r²SCAN run on ZrIrGa5 (P4/mmm, tetragonal), (001) in-plane biaxial strain of -2% finished: unit-cell edge length a = 4.137 Å, c-axis lattice parameter = 6.801 Å, D_calc = 9.014 g/cm3, average nearest-neighbor distance = 2.608 Å, smallest first-neighbour distance of iridium = 2.503 Å, d_max from Ir to its first coordination shell = 2.503 Å
r²SCAN run on Rb2K2MgP2 (R-3m, rhombohedral) finished: C13 = 6.18 GPa, C33 = 36.79 GPa, C44 = 4.82 GPa, polycrystalline Poisson's ratio ν (Hill average) = 0.301, polycrystalline longitudinal sound velocity = 3.497 km s⁻¹, polycrystalline shear wave velocity = 1.867 km s⁻¹
PET-OMat-S (machine-learned potential) run on C2Cl4N3Bi (Cmcm, orthorhombic) (remark: doubtful: it includes the strain energy of another functional's geometry) finished: enthalpy of formation = -0.05 eV per atom
PBEsol run on hexagonal WC (P-6m2) finished: C33 = 987.9 GPa, C44 = 320.6 GPa, polycrystalline Poisson's ratio ν (Hill average) = 0.209, polycrystalline longitudinal sound velocity = 7.151 km s⁻¹, polycrystalline shear wave velocity = 4.340 km s⁻¹, Debye temperature from elastic constants = 655.8 K; vs measured: C33 972 GPa (single crystal, ultrasonic pulse-echo), C44 328 GPa (single crystal), Poisson's ratio 0.21 (ceramic), longitudinal speed of sound 6655 m/s, transverse speed of sound 4.18 km/s (ultrasonic), Debye temperature 621 K (calorimetric, per gram-atom of alloy, low-temperature heat capacity)
PBEsol run on TaZnAl2 (I-4m2) finished: enthalpy of formation = -0.19 eV per atom
PBEsol+SOC run on SmMn2Sn2 (I4/mmm), on the lattice of SmMn2Ge2 finished: magnetic moment per atom = 1.86 μ_B/atom
PBEsol run on Pt2NiAgCo8 (P2/m), +2% uniaxial strain along [010] finished: unit-cell edge length a = 5.116 Å, unit-cell parameter b = 3.633 Å, c-axis lattice parameter = 8.083 Å, D_calc = 11.96 g/cm3, average nearest-neighbor distance = 2.444 Å, smallest first-neighbour distance of silver = 2.558 Å
PBEsol+SOC run on Co6BSiGe (P-6), no spin finished: electronic DOS in a window of about ±0.2 eV centered on the Fermi energy = 1.602 states/eV per atom, energy difference ΔE relative to the calculation started from ferromagnetic (FM) order = 32.88 meV per Co atom